Simulation summary

According to PET-MAD-S 1.6 (machine-learned potential), Ga$_3$InN$_4$ (space group #6) has a V/N of 12.4 Å3/atom.
According to GGA-PBE, Ni$_3$PtGeSi$_3$ (space group #6) (+1.5% shear strain between [010] and [100]) has an average DOS within approximately ±0.2 eV of the Fermi level of 0.336 states/eV per atom, a ΔE vs. the undeformed cell of 0.998 meV atom⁻¹ and a shear stress of 1.566 GPa.
At the HSE06@PBE level, Sr3SiSe (space group P3m1) shows a computed minimum direct band gap of 1.264 eV.
At the LAK level, Nb$_2$C (space group #164) shows a V/N of 14.5 Å3/atom.
According to rev-vdW-DF2, PbSi$_3$C$_3$Sn (space group #156) (-1.6% biaxial strain in the (0001) plane) has a ΔE vs. the undeformed cell of 10.04 meV atom⁻¹ and an average in-plane normal stress (+ tensile, − compressive) of -6.735 GPa.
At the PBEsol+D3(BJ) level, BiZn$_2$Br (space group #160) shows an average DOS within approximately ±0.2 eV of the Fermi level of 0.167 states/eV per atom.
At the PBE+D3(BJ) level, W$_4$SSe$_7$ (space group #6) (+1.2% shear strain between [010] and [001]) shows a computed bandgap energy of 0.84 eV.
As measured, Ag (Fm-3m) has a volume of 17.05 Å³/atom (293 K, diffraction). According to rev-vdW-DF2, Ag (space group #229) has a V/N of 17.7 Å3/atom.
According to r²SCAN, Pd$_4$HfCaP$_4$ (space group #12) has an average DOS within approximately ±0.2 eV of the Fermi level of 0.283 states/eV per atom.
According to GGA-PBEsol, NbTa$_3$Ti$_2$N$_6$ (space group #187) (on the lattice of Hf2Ta3NbN6) has an average DOS within approximately ±0.4 eV of the Fermi level of 0.366 states/eV per atom.
When unstrained BN (phase not stated) is measured, the electronic permittivity is 4.5. According to PBEsol+D3(BJ), w-BN (space group #186) (+2% biaxial strain in the (11-20) plane) has a lowest Γ-point phonon frequency excluding acoustic modes (imaginary reported as negative) of 464.4 cm⁻¹ and a direction-averaged optical dielectric constant of 4.671.
According to GGA-PBE, Fe$_3$Li$_2$TeO$_8$ (space group #186) has a unit cell dimension a of 5.955 Å, a unit cell dimension c of 9.884 Å, a ρ$_{calc}$ of 4.780 g cm⁻³, an avg. NN distance r$_{NN}$ of 1.965 Å, a minimum first-shell distance around O of 1.842 Å and a first-shell O bond distance (max.) of 2.125 Å.
At the MACE-MPA-0 (machine-learned potential) level, Cr3MnSi4 (space group R3) (-1.6% biaxial strain in the (0001) plane) shows a ΔE vs. the undeformed cell of 7.188 meV atom⁻¹ and an average in-plane normal stress (+ tensile, − compressive) of -5.856 GPa.
According to RPBE, HfGeO$_4$ (space group #88) has an effective mass of electrons of 0.72 m_0.
According to GGA-PBEsol, pyrochlore Ta$_2$Cd$_2$O$_7$ (+4.5% shear strain between [001] and [110]) has a ΔE vs. the undeformed cell of 7.426 meV atom⁻¹ and a shear stress of 4.138 GPa.
At the r²SCAN level, AgIn (space group C2/m) shows an average DOS within approximately ±0.2 eV of the Fermi level of 0.295 states/eV per atom and a Fermi velocity averaged over the Fermi surface of 12.50 10⁵ m/s.